Within PET-MAD-S 1.6 (machine-learned potential), orthorhombic Sn2CdPbSe4 (space group Cmme, No. 67) is found to have a S-wave velocity of the polycrystalline material of 1.911 km/s and a Debye temperature from elastic constants of 212.1 K. tetragonal CuLaOSe (space group P4/nmm, No. 129) was studied in DFT-PBEsol, where its lowest Γ-point phonon frequency excluding acoustic modes (imaginary reported as negative) equals 50.64 1/cm, its ⟨ε_∞⟩ equals 8.325 and its direction-averaged n(0) equals 2.885. Within SevenNet-l3i5 (machine-learned potential), tetragonal ordered BiSb2O4Br0.5Cl0.5 (space group I4/mmm, No. 139) is found to have a G_H of 23.64 GPa, a Hill-averaged Young's modulus of 61.88 GPa, a stiffness matrix element C11 of 164.1 GPa, a stiffness matrix element C12 of 31.87 GPa, a stiffness matrix element C13 of 20.15 GPa and a stiffness matrix element C33 of 64.28 GPa. CsRbPdC2 (space group P3m1) was studied in DFT-HSE06 (remark: doubtful), where its hole effective mass (harmonic mean over directions) equals 0.681 mₑ. rock-salt CaS (space group Fm-3m) was studied in SCAN, where its calculated minimum direct band gap equals 3.656 eV. In experiments on it, the smallest direct gap is 5.34 eV. hexagonal Ag3Au2Y3 (space group P-62m, No. 189) (+3% uniaxial strain along [11-20], other dimensions held) was studied in DFT-r2SCAN, where its calculated band gap equals 0.00 eV. cubic Na2CsSb (space group Fm-3m, No. 225) was studied in DFT (LDA), where its stiffness matrix element C44 equals 8.20 GPa, its Poisson's ratio ν_H in the Hill approximation equals 0.285, its polycrystalline longitudinal sound velocity equals 2.990 km/s, its S-wave velocity of the polycrystalline material equals 1.641 km/s and its Debye temperature from elastic constants equals 174.8 K. orthorhombic La2MgSrO5 (space group Immm, No. 71) was studied in DFT-r2SCAN, where its E_form equals -3.33 eV atom⁻¹. hexagonal Fe2SrO6 (space group P63/mcm, No. 193) was studied in N12 (remark: not the ground state; without LO-TO splitting), where its highest-frequency Γ mode without LO–TO splitting equals 672 1/cm. tetragonal PbAg8 (space group I4/mmm, No. 139) was studied in PET-OMat-S (machine-learned potential), where its E_form equals 0.03 eV atom⁻¹. Within DFT-r2SCAN, tetragonal Co2B (space group I4/mcm, No. 140) is found to have an a-axis length of 4.920 Å, a c-axis length of 4.260 Å, a mass per unit volume of 8.289 g/cm3, an average nearest-neighbor distance ⟨d_NN⟩ of 2.116 Å, a distance from cobalt to the closest atom in its first coordination shell of 2.116 Å and a longest Co–X distance (X = first-shell neighbor) of 2.702 Å. Experiment gives Co2B (I4/mcm) a = 5.01, c = 4.21 Å (CuAl2 type (C16)) and a density of 8100 kg/m³. hexagonal BaGe3O4 (space group P-62c, No. 190) (+2.4% biaxial strain in the (10-10) plane) was studied in DFT-r2SCAN, where its calculated minimum direct band gap equals 2.639 eV. tetragonal In5Fe (space group I4/mcm, No. 140) was studied in HSE12, where its electronic density of states near the Fermi level (within about 0.4 eV) equals 0.339 states/eV per atom, its spin polarization near the Fermi level equals -9.43 % and its highest spin moment of any atom equals 3.170 Bohr magnetons. Within r2SCAN+rVV10, tetragonal SnS (space group P4/nmm, No. 129) (started as P4/nmm) is found to have a V/N of 25.3 Å³/atom. As measured, SnS (Pnma) has a volume of 24.31 Å³/atom (diffraction). C34H22S4 (space group C2/m) (at 1 GPa) was studied in DD-PBE0 (remark: doubtful: the k-mesh, or the interpolation on it, may be too coarse), where its calculated band gap equals 1.50 eV. Within PBEsol+DMFT, MnB4 (space group Pnnm) (+0.75% uniaxial strain along [001]) is found to have a largest screened d-shell local moment in the paramagnetic phase of 0.440 Bohr magnetons, a largest instantaneous d-shell moment m_inst of 1.791 Bohr magnetons and a m*/m_band of 1.896. hexagonal Al3Zn2AuY3 (space group P-62m, No. 189) was studied in SevenNet-l3i5 (machine-learned potential), where its lowest Γ-point phonon frequency excluding acoustic modes (imaginary reported as negative) equals 70.86 1/cm. tetragonal Pt8Fe (space group I4/mmm, No. 139) was studied in EAM (force field), where its V/N equals 14.5 Å³/atom. ZrFeOs2B2 (space group Cmmm) (spins 120° spiral) was studied in DFT (LDA), where its electronic density of states near the Fermi level (within about 0.4 eV) equals 0.800 states/eV per atom and its highest spin moment of any atom equals 0.785 Bohr magnetons. Within WC, tetragonal AlAuS2 (space group P42/m, No. 84) (remark: doubtful: it relaxed to a cell whose proportions differ from the given one's by over 8%) is found to have a lowest Γ-point phonon frequency excluding acoustic modes (imaginary reported as negative) of 47.36 1/cm. orthorhombic MoP2 (space group Cmc21, No. 36) (+1.6% biaxial strain in the (001) plane) was studied in DFT-r2SCAN, where its longest Mo–X distance (X = first-shell neighbor) equals 2.545 Å and its strain perpendicular to the (001) plane equals -1.028 %. triclinic C20H14N4 (space group P-1, No. 2) (at 6 GPa) was studied in r2SCAN+D3(BJ), where its hole effective mass (harmonic mean over directions) equals 1.282 mₑ. Within rev-vdW-DF2, tetragonal ordered Cs0.5Na0.5Br (space group P4/nmm, No. 129) (+1.5% biaxial strain in the (001) plane, other dimensions held) is found to have a calculated band gap of 3.72 eV. TaRu (space group P4/mmm) (+1.5% uniaxial strain along [001]) was studied in DFT-PBEsol, where its electronic density of states near the Fermi level (within about 0.2 eV) equals 1.002 states/eV per atom, its mean magnitude of the group velocity on the Fermi surface equals 5.020 10⁵ m/s, its strain energy E_s equals 2.262 meV/atom and its uniaxial stress (tension positive) equals 3.589 GPa.